Simulation summary

crystal & space group & system & expt. & method & remark & result \\
\hline
cubic Mn$_2$O$_4$Ti & Fd$\bar{3}$m & at the lattice parameters of Fe$_2$TiO$_4$ & unstrained Mn2O4Ti (α, P4122): ordered moment = 4.9 μB (for Mn, Mn I site, neutron diffraction) & PBEsol & doubtful & largest spin moment on one atom 4.263 μB \\
Cr2O3 & R-3c & - & ordered moment = 2.76 μB (corundum, for Cr) & PBEsol & doubtful & largest spin moment on one atom 2.160 μB \\
tetragonal Eu$_2$Sb$_5$Si$_3$Zr$_2$ & P$\bar{4}$m2 & - & - & PBE+U & - & largest spin moment on one atom 6.750 μB \\
orthorhombic F$_6$Fe$_2$LiNa & Amm2 & antiferromagnetic order between adjacent (100) planes & - & r²SCAN & - & largest spin moment on one atom 3.623 μB \\
zincochromite (Cr$_2$O$_4$Zn) & - & FM spin arrangement & - & r²SCAN & - & largest spin moment on one atom 2.737 μB \\
BiVTe3 & - & sheet, on the lattice of BiSbTe3 & - & HSE03 & - & largest spin moment on one atom 2.441 μB \\
rhombohedral Mn$_4$SeTe$_3$ & R$\bar{3}$m & -0.75% uniaxial strain parallel to [0001] & - & PBE & - & largest spin moment on one atom 4.410 μB \\
cubic FeO$_6$Pb$_2$Ta & Fm$\bar{3}$m & - & FeO6Pb2Ta (alloy, R3m): ordered moment = 3.08 μB (for Fe, 10 K, neutron powder diffraction) & PBEsol & - & largest spin moment on one atom 4.001 μB \\
rhombohedral C$_2$FeLiO$_6$ & R32 & +1.5% uniaxial strain parallel to [0001] & - & PBE & - & largest spin moment on one atom 4.022 μB; energy relative to the unstrained cell 0.532 meV/atom; uniaxial stress, positive in tension 1.584 GPa \\
sidorenkite (CMnNa$_3$O$_7$P) & - & +2% uniaxial strain parallel to [001] & - & PBE0 & - & largest spin moment on one atom 4.596 μB \\
tetragonal AlLa$_2$NiO$_6$ & P4/mmm & (001) biaxial strain, ε = -1% & - & PBEsol & doubtful & largest spin moment on one atom 0.182 μB \\
rhombohedral Co$_3$Fe$_2$O$_8$V & R$\bar{3}$m & - & - & PBE+U & - & largest spin moment on one atom 4.170 μB \\